Calculations on the actinium nitride AcN in P63mc, no. 186 with MACE-MPA-0 (machine-learned potential) yield a shear modulus (VRH average) of 12.88 GPa, a Young's modulus (Voigt–Reuss–Hill average) of 35.92 GPa, a C11 of 103.9 GPa, a C12 of 77.32 GPa, a C13 of 60.95 GPa and a C33 of 48.78 GPa.
With AM05, we obtain for MnP-type CrP in Pnma (-4.5% biaxial strain in the (100) plane, other dimensions held) a calculated band-gap energy of 0.0 eV.
Calculations on the Sm-Ni-Fe-In compound SmNiFeIn2 in I-4m2, no. 119 with MACE-MPA-0 (machine-learned potential) (remark: doubtful: it relaxed to a cell whose proportions differ from the given one's by over 8%) yield a formation energy per atom of 0.0 eV/atom.
With MACE-MPA-0 (machine-learned potential), we obtain for the tantalum niobium oxide TaNbO5 in Pm, no. 6 (uniaxial strain ∥ [100]: -2.25%, transverse dimensions constant) (remark: doubtful) a strain-induced change in total energy of 6.848 meV/atom and a uniaxial stress (tension positive) of -6.909 GPa.
Calculations on Mo3WS8 in Imm2 (+1.5% uniaxial strain along [100]) with DFT (LDA) (remark: doubtful) yield an effective mass of electrons of 0.57 m_0.
With GW (G0W0 from PBE), we obtain for the cesium calcium hydride CsCaH3 in Pm-3m, no. 221 (+2% biaxial (111) strain at constant perpendicular cell length) a calculated band-gap energy of 5.4 eV.
Calculations on KNaGeF6 in F-43m, no. 216 with DFT-PBE (remark: doubtful) yield a reciprocal of the direction-averaged inverse hole effective mass of 4.891 m_0.
Calculations on SnGeSi in Pm, no. 6 with DFT-PBE yield an a of 5.973 Å, a cell parameter along the b axis of 4.204 Å, a lattice constant c of 12.64 Å, a ρ_calc of 4.592 g cm⁻³, an average distance from each atom to its closest neighbor of 2.500 Å and a conventional unit-cell parameter β of 90.13 °.
Calculations on Sn2AsBr in Pmn21, no. 31 with rev-vdW-DF2 (remark: doubtful: the gap is so narrow that the bands may be inverted) yield an effective mass of electrons of 0.19 m_0.
Experimentally, RhTi (P4/mmm) has a volume of 14.60 Å³/atom (diffraction). With PET-OMAD-S (machine-learned potential), we obtain for tetragonal RhTi an average volume per atom of 14 Å³/atom.
With DFT-PBE, we obtain for CdCuC2O6 in R-3, no. 148 a ρ_calc of 4.541 g cm⁻³, an average distance from each atom to its closest neighbor of 1.486 Å, an a of 4.850 Å, a lattice constant c of 15.94 Å and a mean Cu-site bond distance (CN = 6) of 2.136 Å.
As measured, unstrained SiC (4H, P63mc) has an electron mass of 0.4 m_e (per valley with 3 valleys, used for Richardson constant on (0001)). Calculations on 4H-SiC ((10-10) in-plane biaxial strain of -1.5%) with DFT-PBEsol yield an effective mass of electrons of 0.34 m_0.
Measurements on BaSnO3 (Pm-3m) find a volume of 13.87 Å³/atom (diffraction). Calculations on the barium tin oxide BaSnO3 in P63/mmc, no. 194 with rigid-ion Morse (force field) yield an average volume per atom of 15 Å³/atom.
With SevenNet-0 (machine-learned potential), we obtain for SnGe3Se4 in Cmmm a min. optical phonon freq. at Γ (imag. as negative) of -117.3 1/cm.
With DFT (LDA), we obtain for the scandium indium gallium oxide Sc2InGaO6 in P-3m1, no. 164 a formation energy per atom of -2.8 eV/atom.
Experimentally, Si0.5Ge0.5 (alloy, amorphous) has an optical gap of 1.43 eV (film, hydrogenated a-Si,Ge:H, about 50 at.% Ge, magnetron sputtered, Tauc plot). Calculations on wurtzite SiGe in P63mc with AM05 yield a calculated band-gap energy of 0.4 eV.